Simulation summary

Q: What does DFT-PBEsol give for AuMg2Sr (No. 63)?
A: The a-axis lattice constant is 4.373 Å, the lattice constant b is 11.16 Å, the c lattice constant is 8.328 Å, the density is 5.445 g/cm³ and the mean distance to the closest neighbouring atom is 2.909 Å.

Q: What does DFT-r2SCAN give for InLiRbCsH6 (No. 156) (ε_biax = +0.8% in the (0001) plane)?
A: The a-axis lattice constant is 6.256 Å, the c lattice constant is 5.132 Å, the density is 3.304 g/cm³, the mean distance to the closest neighbouring atom is 2.204 Å, the minimum first-shell coordination distance d_min of Li is 2.052 Å and the maximum first-shell bond length around lithium is 2.056 Å.

Task: estimate the DFT-r2SCAN result for PdPt3V2 (No. 25).
Answer: a-axis lattice constant 2.718 Å, lattice constant b 3.791 Å, c lattice constant 8.341 Å, density 15.33 g/cm³, mean distance to the closest neighbouring atom 2.681 Å and average distance from Pt to its 12 nearest neighbors 2.733 Å

Q: What does DFT-r2SCAN give for CoMgGe (No. 129) (ε_biax = -0.75% in the (001) plane)?
A: The a-axis lattice constant is 3.827 Å, the c lattice constant is 6.149 Å, the density is 5.747 g/cm³, the mean distance to the closest neighbouring atom is 2.489 Å, the minimum first-shell coordination distance d_min of Co is 2.360 Å and the maximum first-shell bond length around cobalt is 2.360 Å.
In experiments on unstrained CoMgGe (P4/nmm), a = 3.896, c = 6.193 Å (X-ray diffraction).

Task: estimate the HSE06+D3 result for rhombohedral In2ZnS4 (No. 160) (ε_biax = +1% in the (0001) plane).
Answer: a-axis lattice constant 3.917 Å, c lattice constant 36.45 Å, density 4.354 g/cm³, mean distance to the closest neighbouring atom 2.440 Å, minimum first-shell coordination distance d_min of Zn 2.312 Å and maximum first-shell bond length around zinc 2.614 Å
Experimentally, unstrained In2ZnS4 ((III)a layered polytype, R3m) has a density of 4.42 g/cm³. Experimentally, unstrained In2ZnS4 (R3m) has a = 3.85, c = 37.06 Å (triply primitive hexagonal cell).

Task: estimate the DFT-r2SCAN result for Ba2Sb (No. 139) (ε_[110] = -1.5%, uniaxial).
Answer: a-axis lattice constant 5.210 Å, c lattice constant 19.08 Å, density 5.084 g/cm³, mean distance to the closest neighbouring atom 3.581 Å, minimum first-shell coordination distance d_min of Ba 3.548 Å and maximum first-shell bond length around barium 3.819 Å
In experiments on unstrained Ba2Sb (La2Sb type, I4/mmm), a = 5.22, c = 18.46 Å (X-ray diffraction) and the density is 5.23 g/cm³ (X-ray diffraction).

Task: estimate the DFT-r2SCAN result for SiO2 (No. 82).
Answer: a-axis lattice constant 8.739 Å, c lattice constant 5.005 Å and density 2.088 g/cm³
Measurements on SiO2 (α tridymite, C2/c) find a density of 2270 kg/m³.

Task: estimate the DFT-r2SCAN result for ReK2RbO4 (No. 82) (pressure: 10 GPa).
Answer: a-axis lattice constant 6.136 Å, c lattice constant 6.724 Å, density 5.429 g/cm³, mean distance to the closest neighbouring atom 2.109 Å, minimum first-shell coordination distance d_min of K 2.559 Å and maximum first-shell bond length around potassium 2.576 Å

Q: What does DFT-PBEsol give for La2B3C (No. 44)?
A: The a-axis lattice constant is 3.129 Å, the lattice constant b is 8.819 Å, the c lattice constant is 5.409 Å, the density is 7.172 g/cm³ and the mean distance to the closest neighbouring atom is 2.115 Å.

Task: estimate the DFT-r2SCAN result for ZnZrSc4 (No. 123).
Answer: a-axis lattice constant 3.262 Å, c lattice constant 12.76 Å, density 4.114 g/cm³, mean distance to the closest neighbouring atom 3.024 Å and average distance from Zn to its 8 nearest neighbors 2.860 Å

Q: What does DFT-r2SCAN give for CaHfBi2 (C2/m)?
A: The a-axis lattice constant is 7.452 Å, the lattice constant b is 4.304 Å, the c lattice constant is 7.826 Å, the density is 8.880 g/cm³, the mean distance to the closest neighbouring atom is 3.052 Å and the average distance from Hf to its 6 nearest neighbors is 3.001 Å.

Task: estimate the DFT-r2SCAN result for HfTe (I41md).
Answer: a-axis lattice constant 3.789 Å, c lattice constant 13.10 Å, density 10.81 g/cm³, mean distance to the closest neighbouring atom 2.891 Å, minimum first-shell coordination distance d_min of Te 2.891 Å and maximum first-shell bond length around tellurium 2.893 Å

Q: What does DFT-r2SCAN give for AlYN2 (No. 156)?
A: The a-axis lattice constant is 3.464 Å, the c lattice constant is 5.482 Å, the density is 4.194 g/cm³, the mean distance to the closest neighbouring atom is 1.978 Å, the minimum first-shell coordination distance d_min of Al is 1.850 Å and the maximum first-shell bond length around aluminum is 2.061 Å.

Task: estimate the DFT-r2SCAN result for GaIn2NaI4 (No. 10) (ε_[001] = -1.5%, uniaxial).
Answer: a-axis lattice constant 8.292 Å, lattice constant b 4.754 Å, c lattice constant 8.268 Å, density 4.473 g/cm³, mean distance to the closest neighbouring atom 3.319 Å and minimum first-shell coordination distance d_min of In 3.447 Å

Q: What does DFT-r2SCAN give for PtNb2Ti (No. 131)?
A: The a-axis lattice constant is 5.130 Å, the c lattice constant is 5.121 Å, the density is 10.56 g/cm³ and the mean distance to the closest neighbouring atom is 2.635 Å.

Q: What does DFT-r2SCAN give for Sr3Si5 (No. 189)?
A: The a-axis lattice constant is 7.192 Å, the c lattice constant is 4.547 Å, the density is 3.287 g/cm³ and the mean distance to the closest neighbouring atom is 2.717 Å.